DFT results

## La2Al3Ge (No. 25)
PBEsol+D3(BJ) results
volume: 23 Å³/atom

## ordered Ge0.75Si0.25 (No. 160), +2% (0001) biaxial strain, out-of-plane dimension fixed
GGA-PBEsol results
energy relative to the unstrained cell: 9.982 meV/atom
mean in-plane stress, positive in tension: 3.460 GPa

## LuAg2GaS4 (No. 82)
r²SCAN results
hole mass (harmonic mean over directions): 2.147 m_e

## Al3NAs2 (No. 119), at 16 gigapascals
r²SCAN results
change in volume: -12.14 %

## ordered AlAs0.8Sb0.2 (No. 82), ε_[001] = +1.6%, uniaxial
HSE06 results
computed smallest direct gap: 2.317 eV

## Rb2CaMgF6 (No. 225)
GGA-PBEsol results
shear modulus (Hill average): 35.25 GPa
Young's modulus (Hill average): 88.86 GPa
elastic constant C11: 121.5 GPa
elastic constant C12: 31.90 GPa
elastic constant C44: 30.02 GPa

## CuAgIn (No. 9)
r²SCAN results
volume: 17 Å³/atom

## ordered MoGe0.5Si1.5 (No. 38)
WC results
formation energy: -0.5 eV/atom

## ordered Cd0.6Hg0.4S0.8Te0.2 (No. 44), -1.5% (100) biaxial strain
GGA-PBEsol results
volume: 26 Å³/atom

## Mg2V3O8 (No. 186), at the lattice parameters of Mg2Mo3O8
vdW-DF-cx results
magnetic moment: 0.2 μB/atom

## BaRh2Zn (No. 166)
HSE06 results
remark: without LO-TO splitting
highest zone-center phonon: 219 cm-1

## hcp cobalt, +3% [1-100]/[0001] shear strain
HSE06 results
remark: doubtful: it relaxed to a cell whose proportions differ from the given one's by over 8%
density of states within about 0.2 eV of the Fermi level: 0.674 states/eV per atom
spin polarisation near the Fermi level: -67.32 %
largest spin moment on one atom: 2.226 μB
energy relative to the unstrained cell: -0.411 meV/atom
shear stress: -0.572 GPa
experimental value: unstrained Co (P63/mmc): ordered moment = 1.71 μB (powder, for Co)

## LaAuGa6 (P4/mmm), at 10 GPa
r²SCAN results
change in volume: -9.094 %

## W4AlC (No. 97)
HSE06 results
computed band gap: 0.0 eV

## SrZnAsH (No. 156)
PET-OMAD-S (machine-learned potential) results
volume: 18 Å³/atom

## Ag2Au2Al (No. 12)
LDA results
density of states within about 0.4 eV of the Fermi level: 0.249 states/eV per atom

## Ca2Cu4SeO3 (Cm)
SevenNet-l3i5+D3(BJ) (machine-learned potential) results
remark: without LO-TO splitting
highest zone-center phonon: 433 cm-1

## ordered InTe0.5Se0.5 (No. 160)
MACE-MPA-0+D3(BJ) (machine-learned potential) results
shear modulus (Hill average): 11.76 GPa
Young's modulus (Hill average): 30.43 GPa
elastic constant C11: 51.25 GPa
elastic constant C12: 18.41 GPa
elastic constant C13: 12.07 GPa
elastic constant C33: 38.21 GPa

## Ba2BiSbO5 (P21)
r2SCAN+D4 results
electron effective mass: 0.60 m_e

## LaYRu2Ge2Si4 (No. 38)
PET-OMat-S (machine-learned potential) results
formation energy: -0.6 eV/atom

## Mg2NF (No. 141), at 5 gigapascals
GGA-PBEsol results
lowest optical phonon at the zone centre (negative if imaginary): 117.7 cm⁻¹
mean lattice thermal conductivity at 300 K: 17.62 W/(m K)
lattice thermal conductivity across the c axis at 300 K: 20.00 W/(m K)
lattice thermal conductivity along the c axis at 300 K: 12.88 W/(m K)
mean lattice thermal conductivity at 300 K with a single isotope of each element: 18.04 W/(m K)

## CaBi2HfO6 (No. 146)
SCAN results
electron effective mass: 0.79 m_e

## AlB2N2P (No. 119)
vdW-DF2 results
bulk modulus: 189 GPa

## Cs2AgAuTiS4 (No. 21), at 0.5 gigapascals
HISS+SOC results
computed smallest direct gap: 3.083 eV

## HfV2O4 (No. 141)
HSE06 results
computed band gap: 3.2 eV

## CuCd2InSe4 (No. 8)
HSE06 results
formation energy: -0.7 eV/atom

## NbV2 (No. 227)
GGA-PBEsol results
bulk modulus: 199 GPa

## Cd3SnSe4 (No. 121), ε = +2% along [100], all other strain components zero
r²SCAN results
energy relative to the unstrained cell: 2.091 meV/atom
uniaxial stress, positive in tension: 1.069 GPa

## SrPtO3 (No. 74)
mBJ results
remark: doubtful
electron effective mass: 1.07 m_e

## Ta2VCo2Cu (No. 12)
r²SCAN results
density: 12.45 g/cm³
mean distance to the nearest neighbour: 2.500 Å
lattice constant a: 8.106 Å
lattice constant b: 4.879 Å
lattice constant c: 4.857 Å
β of the conventional cell: 124.4 °

## CuGaAl (I4mm)
r²SCAN results
volume: 14 Å³/atom

## PbB2HfO6 (No. 148)
GGA-PBEsol results
lowest optical phonon at the zone centre (negative if imaginary): 72.21 cm⁻¹
mean electronic relative permittivity: 4.198
long-wavelength refractive index (mean over directions): 2.049
birefringence (extraordinary less ordinary index): -0.110